Simulation summary

SrTiO$_{3}$ (strontium titanium oxide) in No. 167
functional: MS-B86bl
theoretical direct band gap: 2.185 eV
measured: SrTiO3 (Pm-3m): smallest direct gap = 3.85 eV (spectroscopic ellipsometry at room temperature)

ZrW2SeS5 in Cm
functional: r2SCAN+rVV10
enthalpy of formation: -0.96 eV/atom